With r2SCAN+rVV10, we obtain for La$_3$PbO(100) in Pm$\bar{3}$m an E$_{surf}$ of 1.0 J m-2.

With r2SCAN meta-GGA, we obtain for Ga$_{27}$As$_{26}$P in F$\bar{4}$3m a V/N of 23 A^3/atom.

Calculations on antiperovskite La$_3$InO in Pm$\bar{3}$m with r2SCAN+rVV10 yield a V/N of 26 A^3/atom.

Calculations on the point defect Na$_{\mathrm{Cd}}$ in CdZn$_3$Se$_4$ in P$\bar{4}$3m with the study of a defect (r2SCAN, against HSE06's band edges, with one trapped carrier's self-interaction removed) yield a defect formation energy at mid-gap under the most favorable growth conditions of 0.58 eV.

Calculations on Ca15CuS16 in I4/mmm with r2SCAN meta-GGA yield a formation energy from the elements of -2.3 eV/atom.

With r2SCAN+rVV10, we obtain for LiRhAl$_2$(111) in Fm$\bar{3}$m a work function Φ of 3.4 eV.

With r2SCAN meta-GGA, we obtain for CuMg$_{26}$O$_{27}$ in I4/mmm a formation energy from the elements of -2.9 eV/atom.

Calculations on AlSi$_{31}$(321) in I$\bar{4}$3m with r2SCAN meta-GGA yield an E$_{surf}$ of 1.6 J m-2.

With r2SCAN meta-GGA, we obtain for PtCu$_{26}$ in Fm$\bar{3}$m a modulus of rigidity of 56 GPa and a tensile modulus of 151 GPa.

Calculations on L21 ScAu$_2$Al with r2SCAN meta-GGA yield a formation energy from the elements of -0.7 eV/atom.

Calculations on HfAu$_2$Zn(331) in Fm$\bar{3}$m with r2SCAN+rVV10 yield a work function Φ of 4.6 eV.

Calculations on antiperovskite Ba3SnO in Pm-3m with r2SCAN+rVV10 yield a formation energy from the elements of -1.7 eV/atom.

With r2SCAN+rVV10, we obtain for Y$_2$SbSe in P4/mmm a density of 5.88 g/cc, a ΔE vs. competing phases of 15 meV/atom, an E$_{coh}$ of 5.27 eV/atom and a DOS at the Fermi level of 0.34 per eV per atom.

With r2SCAN+rVV10, we obtain for CeRhSi$_2$ in Cmcm a total magnetic moment per atom of 0.0 Bohr magnetons per atom.

With r2SCAN+rVV10, we obtain for LaRhIn$_2$ in Cmcm a formation energy from the elements of -0.8 eV/atom.

With r2SCAN+rVV10, we obtain for tetragonal dimolybdenum boride a V/N of 12 A^3/atom. As measured, Mo2B (I4/mcm) has a volume of 12.15 Å³/atom (diffraction).